[SG4] Ir1 V5 (space group #65): volume = 13.1 Å³/atom
[HSE06] Si2 Y1 (space group #191): volume = 18.9 Å³/atom; vs experiment: volume = 17.71 Å³/atom (diffraction)
[PBEsol] Ba6 Ge1 O8 (space group #225): volume = 20.0 Å³/atom
[PBEsol] ordered Si0.5Ge0.5 (space group #164), -0.75% biaxial strain in the (0001) plane: volume = 21.0 Å³/atom
[HSE06+D3] GeIBr2 (space group C2/m): volume = 42.0 Å³/atom
[PET-OMat-S (machine-learned potential)] ScHfZnSn (space group P4mm): volume = 20.3 Å³/atom
[r2SCAN] Hf1 La1 O1 Y2 (space group #123): volume = 23.6 Å³/atom
[PBEsol] Sc2ZnSi2 (space group P4/mbm): volume = 16.7 Å³/atom
[LDA] Ni2AgAu (space group P2/m): volume = 13.4 Å³/atom
[LDA] low quartz (SiO2): volume = 12.2 Å³/atom; vs experiment: volume = 12.58 Å³/atom (diffraction)
[r²SCAN+rVV10] ilmenite-type CaPbO3: volume = 14.3 Å³/atom
[PBEsol] Cu2 S1 Te2 (space group #12), +1.5% biaxial strain in the (001) plane: volume = 22.0 Å³/atom
[optB88-vdW] ordered Hf0.5Ti0.5Se2 (space group #10), at 1 GPa: volume = 23.1 Å³/atom
[r²SCAN+D3(BJ)-ATM] stannite Cu2CdGeSe4 (space group I-42m), -0.8% uniaxial strain along [100]: volume = 22.8 Å³/atom
[HSE06] Ba1 Ga2 Ge1 Mn1 (space group #123), -1.2% biaxial strain in the (100) plane: volume = 20.0 Å³/atom
[HSE06] ordered Hg0.75Zn0.25Se (space group #160): volume = 27.8 Å³/atom